CaCN2 in R-3m; r2SCAN+U ΔSCF, scaled to measurement; predicted lowest Ce³⁺ 4f → 5d excitation energy: 2.95 eV
AlCd2LiSiP4 in C2; DFT-r2SCAN; ΔEf: -0.4 eV/atom
IrLaRb3O6 in R-3c; DFT-r2SCAN; formation energy ΔEcp relative to the most competing phases: 20 meV per atom
MgK2P2S6 in P21/c; r2SCAN+rVV10; G: 6 GPa; Young's modulus E: 17 GPa
aluminum vanadate in P3121, helium interstitial defect; DFT-r2SCAN; binding energy of a single interstitial He atom: -0.25 eV; V(host + one He atom) − V(host): 19.8 Å3; change in total magnetic moment of the cell on adding one He atom: 0.00 Bohr magnetons
CaMg2Mn2C5N10 in C2/m; DFT-HSE06; theoretical Eg (direct): 4.14 eV
manganese aluminum in Pmma; DFT-r2SCAN; average vacancy-set energy: 1.17 eV
V6In5AgO24 in P-1; r2SCAN+U; D_calc: 4.66 g/cm³; formation energy ΔEcp relative to the most competing phases: 24 meV per atom
SnZnAg2Te2S2(001) surface in Fmm2; r2SCAN+rVV10; γ_surf: 0.5 J/m²
TiGa7AuMg15Ag8S32 in P1; r2SCANh; theoretical electronic band gap: 2.1 eV
SrCaN in F-43m; vdW-DF-cx; net magnetization: 0.0 μB/atom
Ti9O17 in C2/m; DFT-r2SCAN; G: 66 GPa; Young's modulus E: 171 GPa
Ga13Tb4 in Cmmm; DFT-r2SCAN; minimum site-exchange energy of two unlike atoms: 0.23 eV
In2La5K2Te6 in P63mc; r2SCAN+rVV10; volume: 35 Å³ per atom
AlScBa2O5 in P63/mmc; DFT-HSE06; ΔEf: -3.2 eV/atom
SrZn2P2 in P-3m1, (10-11) surface; DFT-r2SCAN; ionisation energy: 3.7 eV; vs measured: SrZn2P2 (P-3m1): ionisation energy = 5 eV (powder, photoelectron yield spectroscopy)
Cu16Se3S5 in P2; DFT-r2SCAN; ΔEf: -0.2 eV/atom
BaSrTe2O6 in P21; G₀W₀@r2SCAN; theoretical electronic energy gap Eg in the G0W0 approximation: 5.98 eV
TiCr2N2H in P-3m1; DFT-r2SCAN; volume: 9 Å³ per atom
Ga4Sb3As in I-42m, (211) surface; r2SCAN+rVV10; γ_surf: 0.8 J/m²
ZrYCN in P4/mmm; DFT-r2SCAN; ΔEf: -1.4 eV/atom
RbLa4As2Te3 in R-3m; DFT-r2SCAN; G: 26 GPa; Young's modulus E: 64 GPa
MgSm2Si2 in P4/mbm; DFT-r2SCAN; ΔEf: -0.8 eV/atom
orthorhombic zirconium molybdate; DFT-HSE06; volume: 18 Å³ per atom; vs measured: volume = 17.87 Å³/atom (diffraction)